First-principles data

tetragonal Ta3 V1 W4 [P4/mmm] by PET-OMAD-S (machine-learned potential) => average volume per atom 16 Å³/atom
MnP-type VS by r²SCAN => average volume per atom 14 Å³/atom; vs experiment: volume 14.11 Å³/atom (diffraction)
triclinic Al1 In1 Ir2 O8 [P-1] by mBEEF => average volume per atom 11 Å³/atom
trigonal Al3 As2 Ga1 P2 [P3m1] by r²SCAN => average volume per atom 22 Å³/atom
trigonal N1 Ti6 [P-31m] by r²SCAN => average volume per atom 15 Å³/atom
Ti3RhCo8 [P2/m] by r2SCAN+rVV10 (remark: doubtful) => average volume per atom 12 Å³/atom
Li2HgSiSe4 [I-42m] by SevenNet-0 (machine-learned potential) => average volume per atom 25 Å³/atom
cubic Ag1 Zn1 [Fd-3m] by GGA-PBEsol => average volume per atom 15 Å³/atom; vs experiment: Ag1 Zn1 (Pm-3m): volume 15.72 Å³/atom (diffraction)
monoclinic Cu2 Ir3 Rh1 Sc6 [Cm] by SevenNet-0 (machine-learned potential) => average volume per atom 17 Å³/atom
rhombohedral Pd4 W1 [R-3m] by EAM (force field) => average volume per atom 16 Å³/atom
Sc6FeSe2 [P-62m] by r²SCAN => average volume per atom 20 Å³/atom
triclinic Hg1 O3 V1 [P-1] by r2SCAN+D3(BJ) => average volume per atom 14 Å³/atom
monoclinic Al1 Sb1 Te1 Zn1 [Cm] by r²SCAN => average volume per atom 29 Å³/atom
orthorhombic Ba2 Cu2 Sc2 Se5 Te1 [Amm2] by MACE-MPA-0 (machine-learned potential) => average volume per atom 26 Å³/atom
Sc2In2GaN5 [C2/m] by SevenNet-l3i5 (machine-learned potential) => average volume per atom 12 Å³/atom
Ga5Al2N5P2 [Cm] by r²SCAN => average volume per atom 13 Å³/atom
hexagonal Al2 Sc1 [P6<sub>3</sub>/mmc] by r²SCAN => average volume per atom 18 Å³/atom
CsCl-type TmAu by GGA-PBEsol => average volume per atom 22 Å³/atom; vs experiment: volume 21.73 Å³/atom (diffraction)
orthorhombic As1 Cd1 Ge1 P1 [I2<sub>1</sub>2<sub>1</sub>2<sub>1</sub>] by MACE-MPA-0 (machine-learned potential) => average volume per atom 25 Å³/atom
rhombohedral Ag1 Hg3 O6 Sb1 [R-3c] by r²SCAN => average volume per atom 15 Å³/atom; vs experiment: volume 15.32 Å³/atom (293 K, diffraction)
Cs2CaClI3 [Immm] by PET-OMAD-S (machine-learned potential) => average volume per atom 44 Å³/atom
rhombohedral Cr2 O11 Ta2 [R-3m] by PET-OMat-S+D3(BJ) (machine-learned potential) => average volume per atom 15 Å³/atom
MgS [I-43m] by PET-MAD-S 1.6 (machine-learned potential) => average volume per atom 29 Å³/atom; vs experiment: MgS (Fm-3m): volume 17.61 Å³/atom (diffraction)
triclinic Al2 As1 Ga1 In3 Sb5 [P1] by HSE => average volume per atom 31 Å³/atom
orthorhombic Al3 As3 Ga1 In1 Sb2 [C222] by PET-OMat-S+D3(BJ) (machine-learned potential) => average volume per atom 26 Å³/atom
monoclinic As1 Nb6 P1 S12 [Pm] by GGA-PBEsol => average volume per atom 18 Å³/atom
tetragonal Sn1 Ti1 V1 [I4/mmm] by r²SCAN => average volume per atom 18 Å³/atom
TaPt [Pmma] by HSEsol => average volume per atom 16 Å³/atom
orthorhombic Co2 Ge1 Si1 W1 [Cmcm] by GGA-PBEsol => average volume per atom 13 Å³/atom
tetragonal Mg5 Pd1 [P4/mmm] by GGA-PBEsol => average volume per atom 20 Å³/atom
tetragonal Fe1 Ni1 Pt2 [I-4m2] by PET-OMat-S (machine-learned potential) => average volume per atom 13 Å³/atom
orthorhombic Mg3 O8 Sn5 [Cmm2] by HSE06+D3 => average volume per atom 18 Å³/atom